DFT results

- Ag$_2$Pd$_6$B (space group #225): WC D(E) averaged from about 0.2 eV below to about 0.2 eV above E$_F$ 0.423 states/eV per atom
- V$_2$CSi (space group #194), neutral antisite Si on the vanadium sublattice, 32-atom cell, from the pure elements: r2SCAN meta-GGA defect formation energy 3.8 eV
- PaP$_2$ (space group #129), W replacing Pa, 1 in 8: r2SCAN meta-GGA D(E) averaged from about 0.4 eV below to about 0.4 eV above E$_F$ 0.750 states/eV per atom
- WTiC2 (space group P31m), Ta substituting for Ti (3-fold site), 1 in 9: r2SCAN meta-GGA D(E) averaged from about 0.4 eV below to about 0.4 eV above E$_F$ 0.415 states/eV per atom
- ZnCuPdCa (space group #160), La replacing Ca, 1 in 8: PET-OMAD-S (machine-learned potential) energy of substitution -0.2 eV
- Cd$_4$NaAs$_3$(11-20) (space group #166), 8.9 Å film: r2SCAN meta-GGA theoretical energy gap 0.4 eV
- Au$_4$Mn$_3$(110) (space group #139), 11.7 Å film: r2SCAN meta-GGA (remark: not the ground state) D(E) averaged from about 0.2 eV below to about 0.2 eV above E$_F$ 0.445 states/eV per atom, spin polarization P close to the Fermi level -25.09 %, largest on-site spin moment 4.403 μ_B
- cubic Mn$_7$LaO$_{12}$: r2SCAN meta-GGA D(E) averaged from about 0.4 eV below to about 0.4 eV above E$_F$ 0.155 states/eV per atom, spin polarization P close to the Fermi level 99.87 %, largest on-site spin moment 3.602 μ_B [measured: Mn7LaO12 (C2/m): ordered moment = 3.86 μB (for Mn, the largest, on the A-site manganese, at 1.5 K, by neutron diffraction, on a powder)]